{"formula": "Cd3Mg2STe4", "sg": "Cm", "xc": "PBEsol", "ΔEf [eV/atom]": -0.61}
{"formula": "Bi2VAsO8", "sg": "I-4", "xc": "SCAN", "ΔEf [eV/atom]": -1.76}
{"formula": "Cd5Zn3Se6Te2", "sg": "R3m", "xc": "r2SCAN+D3(BJ)", "ΔEf [eV/atom]": -0.66}
{"formula": "zirconium iridium platinum silicide (Zr2IrPt3Si4)", "sg": "P-4m2", "xc": "PBEsol", "ΔEf [eV/atom]": -1.01}
{"formula": "MgCdZnS3", "sg": "P63mc", "xc": "SCAN+rVV10", "ΔEf [eV/atom]": -1.13}
{"formula": "Sr-Pt-Sn compound SrPtSn3", "sg": "I4mm", "xc": "PET-OMat-S (machine-learned potential)", "ΔEf [eV/atom]": -0.62}
{"formula": "Nb5Al3C", "sg": "P63/mcm", "xc": "BEEF-vdW", "remark": "doubtful: it includes the strain energy of another functional's geometry", "ΔEf [eV/atom]": -0.40}
{"formula": "Pt-In compound Pt6In", "sg": "R-3", "xc": "HSE06", "ΔEf [eV/atom]": -0.15}
{"formula": "Cr-Ru-Ir compound Cr4RuIr4", "sg": "Imm2", "xc": "PBEsol", "ΔEf [eV/atom]": -0.07}
{"formula": "V-Ir-Co-Sn compound VIrCoSn", "sg": "F-43m", "xc": "SOGGA", "ΔEf [eV/atom]": -0.16}
{"formula": "Ga8Te5Se3", "sg": "Pm", "case": "Pm order with 36% unlike pairs", "xc": "PET-OMat-S+D3(BJ) (machine-learned potential)", "ΔEf [eV/atom]": -0.38}
{"formula": "manganese hexafluorotitanate", "sg": "Fm-3m", "xc": "SOGGA", "ΔEf [eV/atom]": -2.98}
{"formula": "In6AlP5Sb2", "sg": "R3m", "xc": "PET-OMAD-S (machine-learned potential)", "ΔEf [eV/atom]": -0.14}
{"formula": "calcium squarate", "sg": "I4_1/amd", "xc": "HSE06", "ΔEf [eV/atom]": -1.20}
{"formula": "titanium ruthenium germanide (Ti2RuGe2)", "sg": "P4/mbm", "xc": "PBEsol", "ΔEf [eV/atom]": -0.64}
{"formula": "Ga3AlPSb3", "sg": "Pmm2", "xc": "r2SCAN", "ΔEf [eV/atom]": -0.29}
{"formula": "SrNbPSe2", "sg": "P4/mmm", "xc": "MS-PBEl", "ΔEf [eV/atom]": -0.82}
{"formula": "Ti3Si", "sg": "Fm-3m", "xc": "MACE-MPA-0 (machine-learned potential)", "ΔEf [eV/atom]": -0.34}
{"formula": "BaSr2CaMg4Co4Sn8", "sg": "I4/mmm", "xc": "r2SCAN", "ΔEf [eV/atom]": -0.17}
{"formula": "Mg-Rh-Ag compound Mg5RhAg", "sg": "P4/mmm", "xc": "TM", "ΔEf [eV/atom]": -0.12}
{"formula": "AuCu3", "sg": "Pmm2", "xc": "r2SCAN", "ΔEf [eV/atom]": 0.01, "experiment": "AuCu3 (Pm-3m): formation enthalpy = -29 kJ/mol (320 K)"}
{"formula": "Cd3Zn5S6Te2", "sg": "P3m1", "xc": "PET-OMAD-S (machine-learned potential)", "ΔEf [eV/atom]": -0.61}
{"formula": "B5N4As", "sg": "Imm2", "xc": "PET-MAD-S 1.6 (machine-learned potential)", "ΔEf [eV/atom]": -0.63}
{"formula": "W-Co compound WCo3", "sg": "Pm-3n", "xc": "LDA", "remark": "doubtful: it includes the strain energy of another functional's geometry", "ΔEf [eV/atom]": 0.05}
{"formula": "Ti-Cu compound TiCu7", "sg": "Fm-3m", "xc": "PBEsol", "ΔEf [eV/atom]": 0.08}
{"formula": "Pd-Ag compound PdAg3", "sg": "P6_3/mmc", "xc": "LDA", "remark": "doubtful: it includes the strain energy of another functional's geometry", "ΔEf [eV/atom]": 0.00}
{"formula": "LiAgSO4", "sg": "I-4", "xc": "RPA@r2SCAN", "remark": "doubtful: it includes the strain energy of another functional's geometry", "ΔEf [eV/atom]": -1.51}
{"formula": "tin zinc telluride (Sn4ZnTe5)", "sg": "I4", "xc": "PBEsol", "ΔEf [eV/atom]": -0.24}
{"formula": "SnHf2SSe5", "sg": "Cm", "xc": "LDA", "remark": "doubtful: it includes the strain energy of another functional's geometry", "ΔEf [eV/atom]": -1.01}
{"formula": "titanium carbide", "sg": "P6_3/mmc", "xc": "PET-MAD-S 1.6 (machine-learned potential)", "ΔEf [eV/atom]": -0.57, "experiment": "TiC (Fm-3m): formation enthalpy = -44.1 kcal/mol (298 K)"}
{"formula": "Mg-Pt-Pd compound Mg2PtPd3", "sg": "Cmmm", "xc": "mBEEF", "remark": "doubtful: it includes the strain energy of another functional's geometry", "ΔEf [eV/atom]": -0.67}
{"formula": "NaAgGaAlO4", "sg": "I-4", "case": "ordered, space group I-4, 33% unlike pairs", "xc": "PBEsol", "ΔEf [eV/atom]": -1.92}